Computed values

[HSE06] K3CoO2(O2) (Pmma): computed bandgap energy = 0.54 eV
[r2SCAN+U] SrMn3O4 (Pmmm): computed smallest direct band-gap energy Eg,dir = 1.78 eV
[r2SCAN+rVV10] Na2CdSnSe4 (Pc, no. 7): density ρ = 4.06 g/cm3, cohesive energy Ec = 3.09 eV per atom
[r2SCAN+U] Na3Co2Fe2O8 (P2/m, no. 10): volume = 10.5 A^3/atom
[PBE] Zr2O3S (P4/nmm): volume = 12.5 A^3/atom
[r2SCAN] YCuMgTe3 (R3m, no. 160): E_f = -1.04 eV per atom
[PBEsol] Pb2HgF6 (P31c, no. 159): E_f = -2.01 eV per atom
[r2SCAN+rVV10] Rb2Mg(CO3)2 (R-3m, no. 166): volume = 12.8 A^3/atom
[PBE0] BaWO3(TeO3) (R3, no. 146): volume = 16.7 A^3/atom
[PBE] U4Re7Si6 (Im-3m, no. 229): largest atom-resolved magnetic moment = 0.24 μ_B, net magnetization = 0.04 T, absolute value of the spin polarization at EF = 22 %, FM stabilisation energy against the most favourable competing order = 2 meV per magnetic atom
[HSE06] Cs3NaW2O8 (P-3m1, no. 164): E_f = -2.18 eV per atom
[r2SCAN+rVV10] LiCu2RhCl6 (C2, no. 5): density ρ = 3.89 g/cm3, formation energy ΔEcp relative to the most competing phases = -10 meV per atom, cohesive energy Ec = 3.42 eV per atom
[r2SCAN+U+rVV10] CrThO4 (I41/amd, no. 141): volume = 14.4 A^3/atom
[r2SCAN] LiBeP (P63mc, no. 186): volume = 12.0 A^3/atom; vs lab value: LiBeP (P4/nmm): volume 13.15 Å³/atom (diffraction)
[r2SCAN+rVV10] KRh3Te3 (Immm, no. 71): net magnetic moment μ = 0.00 Bohr magnetons per atom
[r2SCAN] KNaSO4 (P31c, no. 159): volume = 15.9 A^3/atom; vs lab value: KNaSO4 (P3m1): volume 13.96 Å³/atom (diffraction)
[r2SCAN] NaPbIrF6 (P312): volume = 15.6 A^3/atom
[r2SCAN+rVV10] Li2BaO2 (P-3m1): density ρ = 4.47 g/cm3, formation energy ΔEcp relative to the most competing phases = 133 meV per atom, cohesive energy Ec = 4.44 eV per atom
[r2SCAN] Ac4Cu3IrO12 (C2/m): net magnetic moment μ = 0.20 Bohr magnetons per atom
[r2SCAN] TiFeCo4Sn2 (P4/mmm): volume = 13.6 A^3/atom
[rev-vdW-DF2] radium chloride (Fm-3m, no. 225), no spin: E_f = -2.72 eV per atom
[PBE] hexagonal vanadium disilicide: volume = 12.8 A^3/atom; vs lab value: volume 12.82 Å³/atom (diffraction)
[r2SCAN+rVV10] Rb5AuBi2 (C2/m, no. 12): net magnetic moment μ = 0.00 Bohr magnetons per atom
[r2SCAN] TiCrBe4 (P-3m1): incompressibility = 121 GPa
[r2SCAN+rVV10] CoSbTe (Pmn21, no. 31): computed bandgap energy = 0.00 eV
[r2SCAN] Hf2Co (Fd-3m, no. 227): net magnetic moment μ = 0.00 Bohr magnetons per atom
[r2SCAN] AgAu (I41/amd, no. 141): volume = 17.4 A^3/atom
[r2SCAN+U] Fe4F13 (C2/m, no. 12): computed smallest direct band-gap energy Eg,dir = 1.27 eV
[r2SCAN] LiURuO6 (P-31c, no. 163): E_f = -2.24 eV per atom
[PBE] cubic cesium lithium molybdate: volume = 22.1 A^3/atom
[HSE06] LiBi3O4Br2 (Amm2): computed smallest direct band-gap energy Eg,dir = 3.99 eV
[PBE] FeIr3 (Pm-3m): computed bandgap energy = 0.00 eV